[PBEsol] Cu6Zn (R-3m): volume = 12 Å3/atom
[PET-MAD-S 1.6 (machine-learned potential)] CuSe (Cmcm, #63): volume = 20 Å3/atom; vs lab value: CuSe (P63/mmc): volume 19.31 Å³/atom (diffraction)
[PBEsol+D3(BJ)] BAlAsSb (Pmm2): volume = 20 Å3/atom
[PBEsol] ordered Ba₀.₅Sr₀.₅F₂ (P4/nmm, #129): volume = 18 Å3/atom
[PBEsol] TiNbSi₂ (Cmmm, #65): volume = 15 Å3/atom
[PBE] Ag2Ni3Sn2 (C2/m): volume = 18 Å3/atom
[PBE] NbTaCSi (R3m, #160): volume = 14 Å3/atom
[PBE] Pb₂Co₂Nd (P4/nmm, #129): volume = 22 Å3/atom
[PBE] ordered Sn₀.₅Ge₀.₅O₂ (P2₁/c, #14), -1.5% biaxial strain in the (100) plane: volume = 11 Å3/atom
[PET-MAD-S 1.6 (machine-learned potential)] MoTiN₂ (P3m1, #156): volume = 10 Å3/atom
[PBEsol] ordered Cu₂Sb₀.₇₅As₀.₂₅ (P4mm, #99): volume = 15 Å3/atom
[PET-OMat-S (machine-learned potential)] CoNiCu (I4mm), +1% biaxial strain in the (100) plane: volume = 11 Å3/atom
[PET-MAD-S 1.6 (machine-learned potential)] AlIn₅P₄As₂ (Cm, #8), +2% biaxial strain in the (001) plane: volume = 26 Å3/atom
[AM05] Lu2O2S (P-3m1): volume = 15 Å3/atom
[BLYP] Na2SeO (P-6m2): volume = 21 Å3/atom
[GFN1-xTB (tight binding)] hexagonal GaN, +0.5% biaxial strain in the (0001) plane: volume = 13 Å3/atom; vs lab value: unstrained GaN (P63mc): volume 11.52 Å³/atom (diffraction)
[PBE+D3(BJ)] GeS₂ (P4₂/nmc, #137): volume = 22 Å3/atom; vs lab value: GeS2 (I-42d): volume 22.88 Å³/atom (diffraction)
[PET-OMAD-S (machine-learned potential)] TaKS₃ (R3m, #160), at 4 GPa (remark: doubtful): volume = 21 Å3/atom
[SevenNet-0 (machine-learned potential)] Li6NBr3 (Fm-3m), at 12 GPa: volume = 14 Å3/atom; vs lab value: Li6NBr3 (Fm-3m) at ambient pressure: volume 17.59 Å³/atom (diffraction)
[r2SCAN] cubic perovskite TiBaO₃, +2% uniaxial strain along [111]: volume = 13 Å3/atom; vs lab value: unstrained TiBaO3 (Pm-3m): volume 13.14 Å³/atom (298 K, diffraction)
[bond-order (force field)] ZnTe (F-43m), -0.8% biaxial strain in the (001) plane: volume = 27 Å3/atom; vs lab value: unstrained ZnTe (F-43m): volume 28.08 Å³/atom (diffraction)
[revTPSS] TiGe (F-43m): volume = 24 Å3/atom
[PBE] Rb2PtC2 (P-3m1): volume = 27 Å3/atom; vs lab value: volume 26.08 Å³/atom (diffraction)
[PBEsol] InScO₃ (R32, #155), +0.5% uniaxial strain along [1-100]: volume = 12 Å3/atom
[PET-OMat-S (machine-learned potential)] PdCo₃ (Imm2, #44), -3.6% biaxial strain in the (010) plane: volume = 11 Å3/atom
[PET-MAD-S 1.6 (machine-learned potential)] MgS (P6₃mc, #186), +3% biaxial strain in the (0001) plane: volume = 24 Å3/atom; vs lab value: unstrained MgS (Fm-3m): volume 17.61 Å³/atom (diffraction)
[MACE-MPA-0 (machine-learned potential)] ordered Hf₀.₆Ti₀.₄N (R3̄m, #166): volume = 11 Å3/atom
[r2SCAN] L12 LaSn3 (Pm-3m): volume = 28 Å3/atom; vs lab value: volume 27.17 Å³/atom (diffraction)
[PBE] RhRu₅ (Pmm2, #25), -1% biaxial strain in the (001) plane: volume = 14 Å3/atom
[SevenNet-0 (machine-learned potential)] HgPb₂SeTe₂ (P3m1, #156): volume = 41 Å3/atom
[PBEsol] SnSr₂S₄ (Ama2, #40): volume = 26 Å3/atom; vs lab value: volume 26.61 Å³/atom (diffraction)
[PBEsol] Co₉Mo (P6̄m2, #187): volume = 11 Å3/atom